{"compound": "bunsenite (NiO)", "method": "HSE06", "calculated smallest valence-to-conduction band separation at the same k-point [eV]": 5.02, "measured": "NiO (R-3m): band gap 3.5 eV (4 K, optical reflectivity)"}
{"compound": "FeHfZrS₅", "space_group": "P2₁/c", "method": "HSE06+D3", "calculated smallest valence-to-conduction band separation at the same k-point [eV]": 0.92, "crystal density [g/cm3]": 4.86}